Computed values

When MoReS4 (P-3m1, no. 164) (at 6 GPa) is calculated with DFT (PBE), the DOS within ~0.4 eV of EF is 0.415 states/eV per atom. We ran AM05 on NiMnSb (I-4m2, no. 119) (remark: not the ground state) and found that its DOS within ~0.4 eV of EF is 0.580 states/eV per atom and its maximum site-projected spin moment is 3.724 μB. In experiments on NiMnSb (F-43m), the ordered moment is 3.85 μB (for Mn, XMCD sum rules). We ran revPBE on MoMnZnAl9 (P-6m2) and found that its DOS within ~0.4 eV of EF is 0.445 states/eV per atom, its spin polarization ratio near the Fermi energy is -9.87 % and its maximum site-projected spin moment is 1.556 μB. When ordered Hf0.75Ti0.25Te2 (P2/m, no. 10) (biaxially strained by +0.75% in the (001) plane) is calculated with PBE+D3(BJ), the DOS within ~0.4 eV of EF is 0.330 states/eV per atom, the E_strain is 0.870 meV per atom and the mean in-plane stress σ∥ (positive = tensile) is 0.694 GPa. When ordered Zr0.375Ti0.625Si (Pmm2, no. 25) (at 2 GPa) is calculated with WC, the DOS within ~0.4 eV of EF is 0.584 states/eV per atom. When CrNbTe2O10 (P4) is calculated with DFT (PBEsol), the DOS within ~0.4 eV of EF is 0.182 states/eV per atom. We ran DFT (LDA) on BiTaC2 (P3m1, no. 156) (at the lattice parameters of BiVC2) and found that its DOS within ~0.4 eV of EF is 0.350 states/eV per atom. We ran DFT (PBEsol) on Ta3VC4 (P2_1/m, no. 11) and found that its DOS within ~0.4 eV of EF is 0.380 states/eV per atom. When NbSi7C8 (P3m1, no. 156) is calculated with LAK, the DOS within ~0.4 eV of EF is 0.111 states/eV per atom. When Hf2VN3 (C2/m, no. 12) is calculated with TPSS, the DOS within ~0.4 eV of EF is 0.517 states/eV per atom. When Mn2CoNi (Pmmm) (at 12 GPa) is calculated with PW91, the DOS within ~0.4 eV of EF is 1.240 states/eV per atom and the maximum site-projected spin moment is 2.103 μB. We ran DFT (LDA) on ordered Zr0.125Hf0.875Si (Pmmm, no. 47) (at 8 GPa) and found that its DOS within ~0.4 eV of EF is 0.470 states/eV per atom.